We ran PBEsol on NiAs-type VS (space group P63/mmc) and found that its density is 5.349 g/cm³, its ⟨d_NN⟩ is 2.361 Å, its unit-cell parameter a is 3.128 Å, its c is 6.081 Å and its ⟨d_NN⟩ (S site, 6-fold coordination) is 2.361 Å. In experiments on it, the density is 4.89 g/cm³ (hexagonal, theoretical density) and a = 3.33, c = 5.82 Å (NiAs type, 298 K). When MgCd3O4 (space group Pmmm) (+3% biaxial strain in the (001) plane) is calculated with PBEsol, the V/N is 12.7 Å^3/atom. When Sc2AgGa2 (space group P4/mbm, tetragonal) is calculated with HISS, the V/N is 19.0 Å^3/atom. We ran PBEsol on V3As2 (space group P4/m, tetragonal) and found that its V/N is 14.2 Å^3/atom. As measured, it has a volume of 14.78 Å³/atom (diffraction).